Pb2FeSe2Te in P3m1 by PBEsol → heat of formation -0.18 eV per atom
InS, two-dimensional (2D) nanosheet, bilayer, 0° twist, S at the hollow site by PW91 → calculated minimum vertical band gap 1.385 eV
Si₄C₂SnGe in Pm, m/n superlattice, m = 3, n = 3 by PBE → atomic volume 17.0 Å³ per atom
MoTe₂, two-dimensional (2D) nanosheet by PBEsol → electron affinity (EA) 3.78 eV
AlCuPtAg in P4/mmm, m/n superlattice, m = 1, n = 1 by EAM (force field) → elastic stiffness coefficient c44 66.42 GPa, VRH Poisson's ratio 0.332, polycrystalline longitudinal sound velocity 4.286 km/s, transverse elastic wave velocity in the polycrystal 2.150 km/s, Debye temperature derived from elastic moduli 292.7 K
In2Al2As2BiSb in Pmm2, 1 + 1 superlattice by PBEsol → average distance between Bi and its 4 nearest neighbours 2.769 angstrom
SnPbSTe in R3m by PBEsol (remark: doubtful: the gap is so narrow that the bands may be crossed or inverted) → calculated E_gap 0.11 eV
AlInAsSb in Pmm2 by B3LYP → calculated E_gap 1.00 eV
Hg₄CdZnS₂Te₄ in P3m1, m/n superlattice, m = 1, n = 1 by Stillinger-Weber (force field) → K_0 47 GPa
Pd₄LaSrGe₄ in P4/mmm, m/n superlattice, m = 1, n = 1 by PBE+SOC → D(E) averaged from about 0.4 eV below to about 0.4 eV above E_F 0.599 states/eV per atom
Ni₂PtIrGeSi₃ in Pm, m/n superlattice, m = 1, n = 1 by PET-OMat-S (machine-learned potential) → G_H 76.87 GPa, E_VRH 200.6 GPa, maximum phonon frequency at Γ (simulation cell) 400.7 cm⁻¹
hcp Ru in P63/mmc by PBEsol → calculated E_gap 0.00 eV [expt.: band gap = 0 eV (a metal, no gap)]
SnGe₃S₂TeSe in Pm, m/n superlattice, m = 1, n = 1 by HSE06 → calculated E_gap 0.67 eV
TaS₂, two-dimensional (2D) nanosheet, parallel-stacked bilayer, S on top of S by r2SCAN → work function Φ 6.08 eV
GaAlSb2 in Cm by PET-MAD-S 1.6 (machine-learned potential) → K_0 50 GPa
AlScBi₂O₆ in R3m, m/n superlattice, m = 1, n = 1 by PBEsol → density 7.703 g/cm^3, avg. NN distance r_NN 1.984 angstrom, a-axis length 5.564 angstrom, unit cell dimension c 14.13 angstrom, average distance between Al and its 6 nearest neighbours 1.919 angstrom, average distance between Sc and its 6 nearest neighbours 2.089 angstrom
Sb₂SSeTe, two-dimensional (2D) nanosheet, parallel-stacked bilayer, Te on top of Sb by PBE+D3 (remark: doubtful) → IP 5.83 eV
Co₂Ru₄WMo in P-6m2, m/n superlattice, m = 1, n = 1 by PBE → atomic volume 13.7 Å³ per atom
PtPd in P4/nmm, m/n superlattice, m = 2, n = 2 by PBEsol → unscreened plasma energy averaged over polarisation directions 7.453 eV, ab-plane unscreened plasma frequency 7.533 eV, Drude plasma energy ħω_p along the c axis 7.290 eV, mean ρ_0 × λ over crystal directions 4.072 10⁻¹⁶ Ω m², resistivity–mean free path product in the basal plane 3.995 10⁻¹⁶ Ω m², product of resistivity and electron mean free path along the c direction 4.234 10⁻¹⁶ Ω m²
Sn₂SiGe in P2/m, m/n superlattice, m = 1, n = 1 by PET-OMAD-S (machine-learned potential) → heat of formation 0.16 eV per atom
MgScAu6 in P-3m1, 2 + 2 superlattice by rev-vdW-DF2 → D(E) averaged from about 0.4 eV below to about 0.4 eV above E_F 0.461 states/eV per atom
LiTaNCl in P-6m2 by PBEsol → density 7.432 g/cm^3, avg. NN distance r_NN 2.225 angstrom, a-axis length 3.044 angstrom, unit cell dimension c 13.22 angstrom, average distance between Ta and its 6 nearest neighbours 2.358 angstrom
NbSe₂, two-dimensional (2D) nanosheet, double layer, interlayer rotation 180°, Se–Se eclipsed across the interface by LDA → D(E) averaged from about 0.2 eV below to about 0.2 eV above E_F 0.882 states/eV per atom
W in Im-3m by MS2 → D(E) averaged from about 0.4 eV below to about 0.4 eV above E_F 0.464 states/eV per atom
GeSb₂STe₃, two-dimensional (2D) nanosheet by HSEsol → calculated E_gap 0.44 eV
RuNiGeSi in P1, m/n superlattice, m = 2, n = 2 by r2SCAN (remark: doubtful: it includes the strain energy of another functional's geometry) → heat of formation -0.39 eV per atom
SnS2, sheet, two layers, parallel, S over a deeper S by HSEsol → calculated E_gap 2.26 eV
Ni₂PtPdCo₂Fe₂ in R3m, m/n superlattice, m = 1, n = 1 by PBEsol → net spin moment 1.39 μB/atom
Zr₂SiGeO₈ in I-4 by PBEsol → heat of formation -2.95 eV per atom
BaSrTi2O6 in P4/mmm, 2 + 2 superlattice by r2SCAN → atomic volume 12.4 Å³ per atom
InTlCu₂S₄ in I-4 by PET-OMat-S (machine-learned potential) → heat of formation -0.36 eV per atom
NiCoMn₂Si₂ in P-3m1, m/n superlattice, m = 2, n = 2 by RPBE (remark: doubtful: it includes the strain energy of another functional's geometry) → heat of formation -0.36 eV per atom